Calculated properties

self-consistent phonons (a learned potential corrected by r2SCAN, on DFT's structure as the potential relaxed it when warm) predicts that BaSmCuS3 (Cmcm) has a volume at 300 K by SCPH in a potential corrected to r2SCAN of 24.27 Å³ per atom, an anharmonicity σ at 300 K by SCPH in a potential corrected to r2SCAN of 0.27 and an anharmonicity σ, without zero-point motion, at 300 K by SCPH in a potential corrected to r2SCAN of 0.27.
r2SCAN+rVV10 predicts that MgNbC2O5 (C2/m) has a lowest optical vibration of 81 cm⁻¹, a highest vibration at Γ, with the longitudinal shift of 1838 cm⁻¹, a total width of the hyperbolic ranges of 657 cm⁻¹ and a lowest polar vibration of 81 cm⁻¹.
r²SCAN gives SmVO4 (I41/amd) a volume of 14 Å³/atom. Measurements on it find a volume of 13.89 Å³/atom (diffraction).
HSE06 predicts that Tl3AlF6 (Fm-3m) has a calculated band gap of 4.8 eV.
r²SCAN gives theta-Al2O3 a density of 3.62 g/cm³, an energy above competing phases of 20 meV/atom and a cohesive energy of 6.43 eV/atom. In the lab, it shows a density of 3600 kg/m³ (θ, approximate value). In the lab, Al2O3 (phase not stated) shows a cohesive energy of 3076 kJ/mol (298 K, enthalpy of atomisation at 298.15 K).
HSE06 gives Ar3Hg (P63/mmc) a calculated least direct gap of 3.71 eV.
r2SCAN+rVV10 predicts that SrBeSi (Immm) (remark: the magnetic order is undecided) has a largest atomic moment of 0.03 μB, a magnetisation of 0.02 T, a size of the spin polarisation at Fermi level of 47 % and a lead of parallel spins over the best other order of 1.5 meV per magnetic atom.
r2SCAN+rVV10 predicts that BaHPO3 (R3m) has a density of 4.20 g/cm³, an energy above competing phases of 68 meV/atom and a cohesive energy of 5.23 eV/atom.